Calculated properties

When akimotoite (MgSiO3) (R-3, No. 148) (+4.5% uniaxial strain along [0001]) is calculated with hybrid DFT (HSE06), the theoretical band gap is 7.7 eV. Measurements on unstrained MgSiO3 (enstatite, Pbca) find a band gap of 8.8 eV (300 K, normal-incidence specular reflectance). When CuPt-ordered Ga2PAs (R3m) (+0.5% biaxial strain in the (0001) plane) is calculated with TPSSh, the theoretical band gap is 1.7 eV. Experiment gives unstrained Ga2PAs (alloy, F-43m) a band gap of 2.0 eV (300 K).